When orthorhombic CoPtSi₂ [Pmn2₁] is calculated with v2-sregTM, the density of states within about 0.2 eV of the Fermi level is 0.184 states/eV per atom.
When orthorhombic Tl₂O₂ClI [Pmm2] (ε_biax = +2.4% in the (001) plane) is calculated with rVV10, the density of states within about 0.2 eV of the Fermi level is 0.218 states/eV per atom, the energy relative to the unstrained cell is 7.913 meV/atom and the mean in-plane stress, positive in tension is 2.137 GPa.
We ran LDA (VWN) on tetragonal TiPS [P4/nmm] and found that its density of states within about 0.2 eV of the Fermi level is 0.497 states/eV per atom.
We ran DFT-HSE06 on tetragonal TiTa₂Ru₅Al₂ [P4/mmm] and found that its density of states within about 0.2 eV of the Fermi level is 0.154 states/eV per atom.
When hexagonal BaMgCd [P6̄m2] is calculated with SG4, the density of states within about 0.2 eV of the Fermi level is 0.800 states/eV per atom, the mean Fermi velocity is 4.203 10⁵ m/s, the Drude plasma energy (mean over directions) is 3.802 eV, the Drude plasma energy (in the basal plane) is 4.145 eV, the Drude plasma energy (along c) is 3.001 eV and the resistivity times mean free path, ρλ (mean over directions) is 18.09 10⁻¹⁶ Ω m².
We ran DFT-PBEsol on tetragonal HfGeTe [P4/nmm] and found that its density of states within about 0.2 eV of the Fermi level is 0.207 states/eV per atom.
We ran DFT-HSE06 on TaNbSi2C4 [P3m1] (-4.5% biaxial strain in the (10-10) plane) (remark: doubtful) and found that its density of states within about 0.2 eV of the Fermi level is 0.254 states/eV per atom.
We ran DFT (LDA) on tetragonal YPt₂Ag [I4/mmm] and found that its density of states within about 0.2 eV of the Fermi level is 0.311 states/eV per atom and its mean Fermi velocity is 6.566 10⁵ m/s.
When L10 AuCu is calculated with GW (G0W0 from PBE), the density of states within about 0.2 eV of the Fermi level is 0.305 states/eV per atom.
We ran DFT-r2SCAN on rhombohedral LuSc₂N [R3̄m] and found that its density of states within about 0.2 eV of the Fermi level is 1.234 states/eV per atom, its mean Fermi velocity is 1.716 10⁵ m/s, its Drude plasma energy (mean over directions) is 2.856 eV, its Drude plasma energy (in the basal plane) is 2.679 eV, its Drude plasma energy (along c) is 3.181 eV and its resistivity times mean free path, ρλ (mean over directions) is 13.28 10⁻¹⁶ Ω m².
When trigonal InAl₃N₂As₂ [P3m1] is calculated with DFT-r2SCAN, the density of states within about 0.2 eV of the Fermi level is 0.053 states/eV per atom.
When Nb5Mo3 [P4/mmm] is calculated with optB86b-vdW, the density of states within about 0.2 eV of the Fermi level is 0.811 states/eV per atom.
We ran WC on white tin (Sn) ([100] axis strained uniaxially by +0.5%) and found that its density of states within about 0.2 eV of the Fermi level is 0.485 states/eV per atom and its mean Fermi velocity is 12.46 10⁵ m/s.
When rhombohedral Ga₄PAsSb₂ [R3m] (at 1.5 GPa) is calculated with DFT-r2SCAN, the density of states within about 0.2 eV of the Fermi level is 0.019 states/eV per atom.
In the lab, CaCo2P2 (I4/mmm) shows an ordered moment of 0.35 μB (single crystal, for Co, 4.2 K, zero-field 59Co NMR). When CaCo2P2 [I4/mmm] is calculated with PBEsol+SOC, the density of states within about 0.2 eV of the Fermi level is 0.542 states/eV per atom, the largest spin moment on one atom is 0.566 μB and the largest orbital moment on one atom, in size is 0.026 μB.
We ran DFT-PBEsol on ZrRh2Li [P4/mmm] (+2.4% shear strain between [110] and [001]) and found that its density of states within about 0.2 eV of the Fermi level is 0.454 states/eV per atom, its mean Fermi velocity is 5.030 10⁵ m/s, its energy relative to the unstrained cell is 1.904 meV/atom and its shear stress is 1.733 GPa.
When hexagonal TiPtSi [P6₃mc] is calculated with TASK, the density of states within about 0.2 eV of the Fermi level is 0.294 states/eV per atom.
We ran OFR2 on rhombohedral Sr₂CuZn [R3m] and found that its density of states within about 0.2 eV of the Fermi level is 0.698 states/eV per atom and its mean Fermi velocity is 4.888 10⁵ m/s.
When orthorhombic TaNb₃AsBi₃ [Pmm2] ([010] axis strained uniaxially by -2.4%) is calculated with optB86b-vdW, the density of states within about 0.2 eV of the Fermi level is 0.305 states/eV per atom.
We ran HSEsol on orthorhombic ZrPt₂ [Immm] (in the unit cell of NbPt₂) and found that its density of states within about 0.2 eV of the Fermi level is 0.389 states/eV per atom and its mean Fermi velocity is 7.434 10⁵ m/s.
When hexagonal SrPt₂Hg₃ [P6/mmm] is calculated with MS-B86bl, the density of states within about 0.2 eV of the Fermi level is 0.392 states/eV per atom.
When orthorhombic Ti₂Cr [Cmcm] (ε_biax = -0.5% in the (001) plane) is calculated with DFT-r2SCAN, the density of states within about 0.2 eV of the Fermi level is 1.272 states/eV per atom, the energy relative to the unstrained cell is 0.378 meV/atom and the mean in-plane stress, positive in tension is -1.087 GPa.
When cubic ScZrRh₂ [Fm3̄m] is calculated with DFT-PBEsol, the density of states within about 0.2 eV of the Fermi level is 0.780 states/eV per atom and the mean Fermi velocity is 4.260 10⁵ m/s.
When rhombohedral Pb₂Ge₃ [R3̄m] (in the unit cell of Sn₂Ge₃) is calculated with DFT-PBEsol, the density of states within about 0.2 eV of the Fermi level is 0.218 states/eV per atom.